Computed values

r2SCAN meta-GGA predicts that Sc2Al3B3N8 in Pm (under 2 GPa pressure) has an average volume per atom of 9.4 Å³ per atom. MACE-MPA-0 (machine-learned potential) gives GeSi2S6 in C222 an average volume per atom of 28.8 Å³ per atom. DFT (PBE) gives PbHfO2S in P4/mmm (at 3 GPa) an average volume per atom of 17.2 Å³ per atom. DFT (PBEsol) gives ThCo2Sn2 intermetallic in P4/nmm (spin polarization neglected) an average volume per atom of 19.0 Å³ per atom. SevenNet-0 (machine-learned potential) predicts that Ti2InN in P63/mmc (-0.75% uniaxial strain along [11-20]) has an average volume per atom of 14.5 Å³ per atom. DFT (PBE) predicts that Mg3CdZn2Te6 in Pm has an average volume per atom of 33.1 Å³ per atom. PBE+D3(BJ) gives TaZr2SnSe3S5 in P3m1 an average volume per atom of 21.8 Å³ per atom. r2SCAN meta-GGA gives Sn3SeTe2 in C2/m (uniaxially strained by -1.6% along [010]) an average volume per atom of 30.4 Å³ per atom. PBE+D3(BJ) predicts that Sb2Se2Te in R-3m ((0001) biaxial strain, ε = -1%) has an average volume per atom of 27.6 Å³ per atom. When unstrained Sb2Se2Te (R3m) is measured, the volume is 28.79 Å³/atom (diffraction). DFT (PBEsol) predicts that niobium arsenide in I4_1md has an average volume per atom of 17.2 Å³ per atom. In the lab, it shows a volume of 17.39 Å³/atom (diffraction). DFT (PBEsol) gives ordered InP0.75As0.25 in R-3m ((10-10) biaxial strain, ε = -1.6%) an average volume per atom of 20.6 Å³ per atom. PET-OMat-S (machine-learned potential) predicts that Ni3NCl3 in Pm-3m has an average volume per atom of 13.8 Å³ per atom. PET-OMat-S (machine-learned potential) predicts that the tantalum ruthenium nitride TaRu2N3 in P-6m2 has an average volume per atom of 10.6 Å³ per atom. DFT (PBEsol) predicts that SrTiO3 in P4mm (remark: doubtful) has an average volume per atom of 11.8 Å³ per atom. Measurements on SrTiO3 (Pm-3m) find a volume of 11.91 Å³/atom (diffraction). r2SCAN meta-GGA gives ScLuAl2O6 in P21/c (at 12 GPa) an average volume per atom of 10.3 Å³ per atom. DFT (PBE) predicts that Au5PdSn6 intermetallic in P-3m1 has an average volume per atom of 23.2 Å³ per atom.